DFT results

[GW (G0W0@r2SCAN)] Ca3Ti2O7 in I4/mmm, lattice parameters set to Sr3Ti2O7 values: computed direct gap Eg,dir = 4.097 eV [observed: unstrained Ca3Ti2O7 (Cmc21): band gap = 3.94 eV (single crystal, 300 K, optical absorption)]
[r2SCAN] RbZnInBr6 in P312: hole effective mass (harmonic mean over directions) = 1.506 m0
[HSE06] Rb2NaZnF6 in Fm-3m (remark: without LO-TO splitting): top zone-centre optical mode = 458 1/cm
[HSE06] TaAl2 in Cmmm (remark: without LO-TO splitting): top zone-centre optical mode = 381 1/cm
[LDA] Ag3PS4 in Pmn21, +1.5% biaxial strain in the (001) plane: strain energy = 3.151 meV per atom, direction-averaged in-plane stress σip (positive for tension) = 1.672 GPa
[B1WC] ordered MgS0.25Te0.75 in Amm2: computed VBM–CBM gap = 2.51 eV
[PBEsol] Pt5AlGe in P4/mmm: atomic volume = 15.4 Å³/atom
[SevenNet-0 (machine-learned potential)] Ag2CdVTe4 in I-42m, -0.5% uniaxial strain along [001] (remark: without LO-TO splitting): top zone-centre optical mode = 202 1/cm
[PBEsol] TaGaB in P2_1/m (remark: doubtful: it relaxed to a cell whose proportions differ from the given one's by over 8%): DOS near EF (about ±0.4 eV) = 0.359 states/eV per atom, highest zone-center phonon frequency of the computed cell = 856.3 1/cm
[PBEsol] Ga4PAs2Sb in R3m: atomic volume = 23.4 Å³/atom
[HSE12] GaAlB2N4 in R3m: computed VBM–CBM gap = 4.39 eV
[r2SCAN] Mg4ZrSnO8 in P2/m: density = 4.578 g/cm^3, avg. NN distance rNN = 2.032 Å, lattice constant a = 5.147 Å, unit-cell parameter b = 3.093 Å, cell length c = 9.913 Å, β angle of the conventional unit cell = 90.46 deg
[LDA] NaTlSe2S in Cm: heat of formation = -0.42 eV per atom
[AM05] Cs2RbWBr6 in Fm-3m (remark: doubtful: it includes the strain energy of another functional's geometry): heat of formation = -1.11 eV per atom
[r2SCAN] Cd3STe2 in Imm2 (remark: without LO-TO splitting): top zone-centre optical mode = 261 1/cm
[LDA] AgCaCoH6 in F-43m: atomic volume = 8.0 Å³/atom